Compound, Space group, System, Method, E_f [eV atom⁻¹], experiment
tetragonal double perovskite strontium zinc tungstate, -, -, HSE, -2.50, -
indium gallium tin oxide (InGaSnO₅), Pnma, -, HSE, -1.66, -
YCu3V4O12, Im-3, -, r²SCAN, -2.28, -
cobalt aluminum carbide (Co₄Al₂₀C), P4̄2m, spin-paired calculation, r²SCAN, -0.14, -
molybdenum manganese phosphide (MoMn₂P₁₂), C2/c, -, r2SCAN+rVV10, -0.38, -
iron gallium germanide (Fe₅GaGe₂), I4/mmm, -, r²SCAN, 0.01, -
BaZn2P2, I4/mmm, -, r²SCAN, -0.82, -
Ga3SiCN3, Pmn21, -, r2SCAN+rVV10, -0.63, -
IrCu72Si23, P-6m2, -, r²SCAN, -0.04, -
neodymium nickel antimonide (NdNi₂Sb₂), I4/mmm, -, r²SCAN, -0.64, -
intermetallic LaPb₂Bi₂, Cmcm, -, r2SCAN+rVV10, -0.51, -
wurtzite-stannite Cu2CdGeS4, Pmn21, -, r²SCAN, -0.52, -
rhombohedral barium titanate, -, -, r2SCAN+rVV10, -3.49, "BaTiO3 (P4mm): formation enthalpy = -1660 kJ/mol (298 K, Barin's thermochemical tables)"
sodium titanium phosphate (NaTi₂(PO₄)₃), R3̄c, spin-paired calculation, HSE, -2.70, -
Al2Te5, C2/m, -, optB86b-vdW, -0.31, -
Sr4ZrN4, P-1, -, r²SCAN, -1.13, -
intermetallic Y₃Ag₄Zn₄, Immm, -, r²SCAN, -0.30, -
barium yttrium fluoride (BaYF₅), C2/c, -, r²SCAN, -4.38, -
YZrSn, I4/mmm, -, r2SCAN+rVV10, -0.70, -
HgMgSeS, R3m, -, r2SCAN+rVV10, -0.88, -
lanthanum iron rhodium silicide (LaFeRhSi₂), P4/nmm, -, r²SCAN, -0.81, -
cadmium beryllium selenide (Cd₄BeSe₅), I4̄, -, HSE, -0.77, -
iron zirconium nitride (FeZr₂₃N₁₂), Pmm2, -, r²SCAN, -1.30, -
In₂CuAsTe₂, Cc, -, r²SCAN, -0.36, -